Calculated properties

According to PBE, AgNi2Sn (Pmm2, No. 25) has a N(E) within ~0.2 eV of EF of 0.592 states/eV per atom.
At the PBEsol level, antiperovskite Cr3GaN (Pm-3m, No. 221) shows a N(E) within ~0.2 eV of EF of 1.001 states/eV per atom, a Hill shear modulus of 123.4 GPa, a modulus of elasticity (Hill average) of 319.9 GPa, a C11 of 514.4 GPa, a C12 of 135.6 GPa and a C44 of 91.97 GPa.
According to LDA, ordered Cs0.5K0.5Cr2As2 (C2/m, No. 12) (2 GPa) has a N(E) within ~0.2 eV of EF of 0.321 states/eV per atom.
Measurements on Ni3Al (Pm-3m) find an ordered moment of 0.075 μB (cubic Cu3Au type (L1_2), for Ni, magnetisation). At the PBEsol level, γ′-trinickel aluminide shows a N(E) within ~0.2 eV of EF of 0.900 states/eV per atom, an average Fermi velocity of 2.423 10⁵ m/s, a spin polarization around the Fermi energy of -37.44 % and a maximum local spin moment of 0.232 μB.
At the PBEsol level, ordered Cr2Ga0.5Al0.5C (P-6m2, No. 187) (ε_biax = +0.5% in the (0001) plane) shows a N(E) within ~0.2 eV of EF of 0.844 states/eV per atom.
According to r2SCAN, scandium phosphide (ScP) (P6_3/mmc, No. 194) (remark: doubtful) has a N(E) within ~0.2 eV of EF of 0.053 states/eV per atom.
At the PBEsol level, Ba2PbSnO6 (P4/mmm, No. 123) (uniaxial [110] strain of +0.5%) (remark: doubtful: the average over energy may be far from the value at the Fermi level itself, and can even change the other way) shows a N(E) within ~0.2 eV of EF of 0.217 states/eV per atom.
According to PBE, a 2D slab of HfTaSe2Te2 has a N(E) within ~0.2 eV of EF of 0.464 states/eV per atom.